Formula  Symmetry  System  Method  Formation energy [eV atom⁻¹]  measured
Tl₂Cu₂ZrTe₄  No. 132  -  r2SCAN  -0.51  -
Bi₂CoO₆  No. 136  -  r2SCAN+U  -1.09  -
LuFe2Ga8  I4/mmm  -  r2SCAN  -0.04  -
KAl(CO₃)₂  No. 164  -  r2SCAN+rVV10  -2.02  -
MnWO₄  No. 216  -  PBE  -1.97  MnWO4 (huebnerite, P2/c): formation enthalpy = -312 kcal/mol (298 K)
Cs₃SbS₂F₄  No. 1  -  r2SCAN+rVV10  -2.18  -
Ca2NI  P63/mmc  -  r2SCANh  -1.38  -
GdAc₂O₄Br  No. 123  -  r2SCAN+rVV10  -3.47  -
PdSn₂Bi  No. 164  -  r2SCAN  -0.20  -
Co(IO₃)₃  No. 148  -  r2SCAN+rVV10  -0.36  -
AlP  No. 223  -  r2SCAN  -0.54  AlP (zincblende, F-43m): formation enthalpy = -164.4 kJ/mol (298.15 K)
SrMoO₃  No. 12  -  r2SCAN+U  -2.63  SrMoO3 (Pm-3m): formation enthalpy = -306 kcal/mol (298 K)
MnV₂O₆  No. 136  -  r2SCAN  -2.43  MnV2O6 (C2/m): formation enthalpy = -477.9 kcal/mol, or -2.303 eV/atom (298 K, calorimetry)
α-spodumene (LiAlSi₂O₆)  -  -  r2SCAN  -3.03  formation enthalpy = -3054 kJ/mol, or -3.165 eV/atom (298.15 K, critical compilation of experimental data)
BaCo₂Ge₂  No. 139  -  r2SCAN  -0.33  -
FeWCl5  C2/m  -  r2SCAN+U+rVV10  -1.13  -
Nb₉Se  No. 63  -  r2SCAN+rVV10  -0.15  -
ordered LiBa₀.₅Sr₀.₅H₃  No. 123  -  r2SCAN  -0.61  -
Ta₃BeB₅  No. 189  -  r2SCAN  -0.72  -
YTl  No. 63  -  r2SCAN  -0.49  -
CdCr₂Te₄  No. 166  -  r2SCAN+rVV10  -0.38  -
K₃MoCl₆  No. 14  -  PBE  -1.59  -
beta-Li₂ZrCl₆  -  -  r2SCAN  -2.11  -
CsCd₄Bi₃  No. 123  spin polarization neglected  r2SCAN  -0.20  -